Computed values

crystal	space group	system	functional	remark	calculated band gap [eV]	experiment
TaRhO4	Cmmm	-	HSE06 with spin-orbit coupling	-	1.27	-
Ruddlesden–Popper Ti2Sr3O7	I4/mmm	-	r2SCAN	-	2.34	band gap 3.44 eV (powder, 295 K, diffuse reflectance)
BaIn2GeTe6	I422	-	HSE06	-	1.14	-
LuNiGa2	Cmcm	-	r2SCAN	-	0.00	-
InCsS3	P21/c	-	HSE06	-	3.22	-
ordered NiSn0.25Ge0.75	P-6m2	-	r2SCAN	-	0.00	-
ZnBe3Po2Te2	Pm	-	HSE06	-	2.11	-
IrMg2H7	Fm-3m	-	HSE06	-	2.99	-
Zr3AuN2	P4/nmm	-	r2SCAN	-	0.00	-
Sc3Te4I	Cm	-	r2SCAN+rVV10	-	0.62	-
SnNa2Cl6	R3	-	r2SCAN+rVV10	-	3.59	-
Li3MgTaO5	P-1	-	GW (G0W0@r2SCAN)	-	6.88	-
MoTaN	P4/nmm	-	PBE	-	0.00	-
LiSO3Cl	C2/m	-	HSE06	-	6.44	-
Tl5TeI3	P1	-	HSE06	-	1.86	-
LaSF	P4/nmm	-	HSE06	-	2.41	optical gap 2.8 eV (at an unstated temperature)
GaNaCl2	Cmcm	-	HSE06	-	1.93	-
RbScCl2F2	P4/mmm	no spin	r2SCAN	-	4.85	-
Ge3SiO8	P21/c	-	HSE06	-	4.44	-
OsCa2H6	Fm-3m	-	HSE06	-	4.00	-
gamma-AlNaO2	-	-	r2SCAN	-	4.42	-
BaNaP	P-62m	-	HSE06	-	1.55	-
palmierite-type Ba3Nb2O8	R-3m	-	HSE06	-	6.14	-
MgPbI4	P2/m	-	DD-RSH-CAM with spin-orbit coupling	-	3.30	-
Cu2ZnGeO4	Pc	-	HSE06+D3	-	1.02	-
BaAlSiH	P3m1	-	HSE06	-	1.19	-
RbGeBr3	P21/m	-	DD-RSH-CAM with spin-orbit coupling	-	5.19	RbGeBr3 (perovskite): band gap 2.74 eV
TlIrGe	P4/nmm	-	r2SCAN+rVV10	-	0.00	-
Rh3DyB2	P6/mmm	-	r2SCAN	4f levels left out	0.00	-
InLuBaO4	Pnma	-	r2SCAN	-	3.44	-
CuAlTeSe	I212121	-	r2SCAN+D4	-	1.23	-
M'-TaYO4	-	-	HSE06	-	5.69	optical gap 5.1 eV (at an unstated temperature, from absorption and luminescence, on a powder)